DFT results

According to r²SCAN, La2ZnO4 in I4/mmm has an average electron effective mass of 0.35 mₑ. According to GGA-PBEsol, Si3Ge3N8 in R-3m, rhombohedral has a m_h* (harmonic average over directions) of 0.638 mₑ, a G_Hill of 209.2 GPa, a polycrystalline Young's modulus (Hill) of 499.7 GPa, an elastic stiffness c11 of 592.5 GPa and an elastic stiffness c12 of 136.5 GPa. According to GGA-PBEsol, SrNb2O6 in P-31m, trigonal has an elastic stiffness c44 of 36.92 GPa, a highest phonon frequency at q = 0 for the cell used in the calculation of 730.6 1/cm, a ν_H of 0.316, a longitudinal acoustic velocity (polycrystalline average) of 5.718 km s⁻¹, a transverse wave speed c_T in a polycrystalline solid of 2.968 km s⁻¹ and a Debye characteristic temperature from elastic data of 408.4 K. According to rVV10, Mg2Al2S2Se3 in P-3m1, trigonal (-3% [1-100] uniaxial strain) has a lowest zone-center optical phonon frequency (negative if imaginary) of 37.45 1/cm. At the HISS level, V2In in I4/mmm, tetragonal (+3% [001] uniaxial strain) shows an electronic density of states near the Fermi level (within about 0.2 eV) of 0.386 states/eV per atom, a Fermi-surface average of v_F of 6.225 10⁵ m/s, a strain-induced change in total energy of 6.981 meV atom⁻¹ and a σ (uniaxial, tension positive) of 4.644 GPa. At the PET-OMAD-S (machine-learned potential) level, LaRhP in P-6m2, hexagonal shows a formation energy from the elements of -1.2 eV atom⁻¹. At the HSE12 level, Fe3Se4 in Fd-3m (remark: not the ground state) shows a largest atomic spin magnetic moment of 3.102 μB. As measured, Fe3Se4 (monoclinic, pseudo NiAs type, C2/m) has an ordered moment of 2.27 μB (powder, for Fe, 4.2 K, Fe(2) site, 4(i), neutron diffraction). According to GGA-PBEsol, Cd4SSe2Te in P-4m2, tetragonal has a formation energy from the elements of -0.5 eV atom⁻¹. According to EAM (force field), D019 WCo3 in P63/mmc (-3% biaxial strain in the (10-10) plane) has a lowest zone-center optical phonon frequency (negative if imaginary) of 69.85 1/cm. At the r2SCAN+D4 level, Al5P2Sb3 in I-4m2, tetragonal (remark: doubtful: it includes the strain energy of another functional's geometry) shows a formation energy from the elements of -0.4 eV atom⁻¹. At the rVV10 level, Ti2Zn2InGa in P-6m2, hexagonal (remark: doubtful: it includes the strain energy of another functional's geometry) shows a formation energy from the elements of -0.1 eV atom⁻¹. According to r²SCAN, CuAl in Amm2, orthorhombic has a volume per atom of 15 Å^3/atom. When CuAl (C2/m) is measured, the volume is 14.03 Å³/atom (diffraction). At the HSE06+BSE level, rock-salt ZnO in Fm-3m (+3.6% shear strain between [110] and [001]) shows a BSE refractive index at 589 nm of 2.232. When unstrained ZnO (P63mc) is measured, the refractive index is 2.008 (298 K). At the r²SCAN level, InB3N4 in Cm (-0.5% biaxial strain in the (001) plane) shows a lattice parameter a of 9.429 Å, a b-axis lattice constant of 2.641 Å, a c lattice constant of 5.721 Å, a mass per unit volume of 4.888 g/cc, an average nearest-neighbor distance ⟨d_NN⟩ of 1.564 Å and a minimum distance from N to its nearest neighbors of 1.466 Å. At the GGA-PBEsol level, Ge6SiO8 in F-43m shows a formation energy from the elements of -1.5 eV atom⁻¹. According to rSCAN, Ge5SiN8 in F-43m, cubic (remark: doubtful: it includes the strain energy of another functional's geometry) has a formation energy from the elements of -0.2 eV atom⁻¹. According to r²SCAN, Li2AcBSeS3 in Cm, monoclinic has a volume per atom of 20 Å^3/atom. According to AM05, Ta4Mo3 in P6/mmm, hexagonal has an electronic density of states near the Fermi level (within about 0.4 eV) of 0.826 states/eV per atom. According to r²SCAN, MgInAlO4 in R3m, rhombohedral (+1% [0001] uniaxial strain) has a lattice parameter a of 3.271 Å, a c lattice constant of 25.36 Å, a mass per unit volume of 4.879 g/cc, an average nearest-neighbor distance ⟨d_NN⟩ of 1.945 Å, a minimum distance from Al to its nearest neighbors of 1.864 Å and a longest Al–neighbour distance in the first coordination sphere of 1.889 Å. According to rev-vdW-DF2, ScHfRh2 in Fm-3m, cubic has a volume per atom of 17 Å^3/atom. According to HISS, SrSbAs2 in C2/m has a volume per atom of 28 Å^3/atom. According to rSCAN, NbRu2In in Fm-3m, cubic has an electronic density of states near the Fermi level (within about 0.2 eV) of 0.100 states/eV per atom. According to PET-MAD-S 1.6 (machine-learned potential), Ca3Au2 in P-3m1, trigonal has an elastic stiffness c44 of 23.62 GPa, a ν_H of 0.304, a longitudinal acoustic velocity (polycrystalline average) of 3.245 km s⁻¹, a transverse wave speed c_T in a polycrystalline solid of 1.720 km s⁻¹ and a Debye characteristic temperature from elastic data of 188.7 K. According to GGA-PBEsol, TiNb2Mo2N5 in P3m1 has a lowest zone-center optical phonon frequency (negative if imaginary) of 105.5 1/cm, a phonon-induced electrical resistivity parallel to the basal plane at room temperature of 50.99 micro-ohm cm, a c-axis ρ_e-ph at room temperature of 241.5 micro-ohm cm, an electron-phonon interaction constant lambda of 0.501 and an electron mean free path at room temperature of 4.511 nm.